Task: estimate the r2SCAN meta-GGA result for CuGa2Rh [I-4m2].
Answer: cell volume per atom 13.4 Å^3/atom

Task: estimate the r2SCAN meta-GGA result for IrNb3O12Rb2 [R-3m].
Answer: cell volume per atom 15.6 Å^3/atom

Q: What does r2SCAN+rVV10 give for Fr2Se3Th [C2/m]?
A: The cell volume per atom is 38.8 Å^3/atom.

Task: estimate the r2SCAN meta-GGA result for AgIr2O6 [P-31m].
Answer: cell volume per atom 12.1 Å^3/atom

Q: What does r2SCAN meta-GGA give for Ca2In8Ni [P4/mmm]?
A: The cell volume per atom is 23.7 Å^3/atom.

Task: estimate the r2SCAN meta-GGA result for Ge3La5N [I4/mcm].
Answer: cell volume per atom 27.7 Å^3/atom

Task: estimate the r2SCAN+rVV10 result for C7H6BFO3 [P-1].
Answer: cell volume per atom 9.3 Å^3/atom
Measurements on it find a volume of 10.24 Å³/atom (293 K, diffraction).

Task: estimate the r2SCAN+rVV10 result for K4NpS8Y3 [R-3m].
Answer: cell volume per atom 25.9 Å^3/atom